Simulation summary

Crystal & Symmetry & Case & Method & Remark & Result & lab value \\
\hline
Ni5Al & Cmmm & -4.5% uniaxial strain along [001] & HSE & doubtful & lowest ω$_{opt}$(Γ) (< 0 if imaginary) -514.9 cm^-1 & - \\
Ag-Al compound Ag$_2$Al & C2/c & - & r²SCAN & - & average volume per atom 16.5 Å³/atom & - \\
GaAl$_2$P$_2$As & Imm2 & - & PET-OMAD-S+D3(BJ) (machine-learned potential) & - & average volume per atom 20.6 Å³/atom & - \\
AlSiCN & P3m1 & +3% biaxial strain in the (11-20) plane & HSE12s & - & calculated minimum direct band gap 4.732 eV & - \\
Ge$_2$C$_3$ & C2/m & - & HSE & - & average distance from the Ge site to its first coordination shell 1.971 angstrom & - \\
B5P2As2Sb & Imm2 & - & r2SCAN0+SOC & - & calculated minimum direct band gap 2.041 eV & - \\
Ga$_5$PAs$_3$Sb & R3m & +2.25% strain along [11$\bar{2}$0], no Poisson relaxation & GGA-PBEsol & - & mean nearest-neighbour distance 2.451 angstrom; distance from arsenic to the closest atom in its first coordination shell 2.443 angstrom; longest As–neighbour distance in the first coordination sphere 2.494 angstrom & - \\
cesium rhodium selenide CsRhSe$_2$ & P$\bar{3}$m1 & - & HSE & doubtful & hole conductivity effective mass (directional harmonic mean) 1.404 mₑ & - \\
Al5AsSb4 & Cm & - & GGA-PBEsol & - & bulk modulus B 57 GPa & - \\
strontium platinum antimonide SrPtSb$_2$ & Cmmm & - & PET-OMAD-S (machine-learned potential) & - & lowest ω$_{opt}$(Γ) (< 0 if imaginary) 51.79 cm^-1 & - \\
rock-salt SrS & - & - & HSEsol & - & calculated bandgap energy 3.33 eV & band gap = 4.3 eV (rock salt, indirect) \\
manganese cobalt germanide Mn$_2$CoGe & F$\bar{4}$3m & - & PBEsol+SOC & doubtful & average DOS within approximately ±0.2 eV of the Fermi level 1.081 states/eV per atom; maximum local spin moment 3.145 μB; maximum on-site orbital magnetic moment (absolute value) 0.055 μB & - \\
CdZrN2 & R-3m & - & HSE06+BSE & - & refractive index n at 589 nm with electron-hole interaction 3.202 & - \\
strontium bismuth silver selenide SrBiAgSe$_3$ & Cmcm & - & r²SCAN & - & calculated density 6.682 g/cm³; mean nearest-neighbour distance 2.792 angstrom; a-axis lattice constant 4.259 angstrom; b-axis lattice constant 13.80 angstrom; c lattice constant 10.85 angstrom; mean distance d$_{avg}$ of the 6 nearest atoms from the Bi site 2.988 angstrom & - \\
Co-In compound CoIn & Pm$\bar{3}$m & - & HSE & - & average DOS within approximately ±0.2 eV of the Fermi level 0.519 states/eV per atom; spin polarisation in the vicinity of the Fermi level -53.37 %; maximum local spin moment 1.855 μB & - \\
lead telluride PbTe & P6$_3$/mmc & biaxially strained by -1.2% in the (11$\bar{2}$0) plane & revTPSS & - & E$_{strain}$ 1.808 meV per atom; ⟨σ$_∥$⟩ (tension positive) -0.683 GPa & - \\
barium strontium silver selenide Ba$_3$SrAg$_4$Se$_6$ & Cm & -1.5% biaxial (100) strain at constant perpendicular cell length & GGA-PBEsol & without LO-TO splitting & highest optical phonon frequency at Γ 183 cm^-1 & - \\
B$_2$NP & Pmn2$_1$ & at p = 3 GPa & GFN1-xTB (tight binding) & - & average volume per atom 8.7 Å³/atom & - \\
Cs2LiYI6 & Fm-3m & - & HSE & - & calculated bandgap energy 4.05 eV & - \\
magnesium zinc oxide MgZn$_5$O$_6$ & P31m & - & r²SCAN & - & electron effective mass 0.23 mₑ & - \\
Nb-V-Au compound Nb$_2$VAu & Ama2 & cell parameters taken from Nb$_2$VRh & GGA-PBEsol & - & average DOS within approximately ±0.2 eV of the Fermi level 1.242 states/eV per atom; spin polarisation in the vicinity of the Fermi level 12.10 %; maximum local spin moment 0.618 μB & - \\
rutile-type ZrO$_2$ & - & biaxially strained by +1% in the (001) plane & r²SCAN & - & a-axis lattice constant 4.919 angstrom; c lattice constant 3.240 angstrom; calculated density 5.221 g/cm³; mean nearest-neighbour distance 2.110 angstrom; distance from oxygen to the closest atom in its first coordination shell 2.110 angstrom; longest O–neighbour distance in the first coordination sphere 2.126 angstrom & unstrained ZrO2 (monoclinic, P21/c): density = 5.65 g/cm³ \\
HfTa3Pd2Sb6 & Fmm2 & - & HSE & - & E$_{form}$ -0.32 eV per atom & - \\
potassium fluoride KF & P6$_3$/mmc & - & r²SCAN & - & average volume per atom 23.0 Å³/atom & KF (Fm-3m): volume = 19.11 Å³/atom (diffraction) \\